{"formula": "IrCu5", "sg": "R32", "case": "-1.5% equibiaxial strain in (10-10)", "xc": "DFT-LDA", "calculated energy gap [eV]": 0.00}
{"formula": "scandium monotelluride", "sg": "P6_3/mmc", "case": "+0.75% equibiaxial strain in (10-10)", "xc": "optB88-vdW", "average volume per atom [A^3/atom]": 25.7, "measured": "unstrained ScTe (P63/mmc): volume 24.71 Å³/atom (293 K, diffraction)"}